Zn<sub>4</sub>Cd<sub>2</sub>S<sub>3</sub>Te<sub>3</sub> (P3m1), neutral sulfur monovacancy (next to 1 Cd and 3 Zn), pure-element reservoirs, 48-atom supercell
functional: r2SCAN+D3(BJ)-ATM+SOC
remark: doubtful: it includes the strain energy of another functional's geometry
E<sub>form</sub>: 3.37 eV

MnPt3O8, neutral Pt vacancy in a sheet, 36-atom cell
functional: r2SCAN meta-GGA
remark: not the ground state
thickness between the outermost atoms: 1.998 Å
mean radial displacement of the defect's first coordination shell (positive outward): 0.222 Å
maximum host-atom displacement: 0.274 Å

Sn<sub>2</sub>Mg(100) (C2/m), d<sub>slab</sub> = 9.5 Å
functional: r2SCAN meta-GGA
work function: 4.33 eV

InGa4AsSb4 (Cm), neutral As-on-Sb antisite (site 3 of 4), 30-atom cell, from the pure elements
functional: r2SCAN meta-GGA
E<sub>form</sub>: -0.29 eV

gamma′-GaSe (R-3m)
functional: rVV10
remark: doubtful: it relaxed to a cell whose proportions differ from the given one's by over 8%
cell volume per atom: 25.8 A^3/atom
experiment: GaSe (P63/mmc): volume = 24.13 Å³/atom (diffraction)

mercuric telluride (C2)
functional: DFT (PBEsol)
a-axis lattice constant: 15.62 Å
b-axis length: 9.015 Å
c-axis lattice parameter: 10.18 Å

Sc2HfPt9 (P4/mmm), neutral Hf-on-Sc antisite, 24-atom cell, from the pure elements
functional: DFT (PBEsol)
E<sub>form</sub>: -0.36 eV

Ga<sub>4</sub>Zn<sub>3</sub>Mg<sub>2</sub> (Fmmm), cadmium-for-gallium substitution, substituted fraction x = 1/16
functional: DFT (PBEsol)
substitution energy: 0.06 eV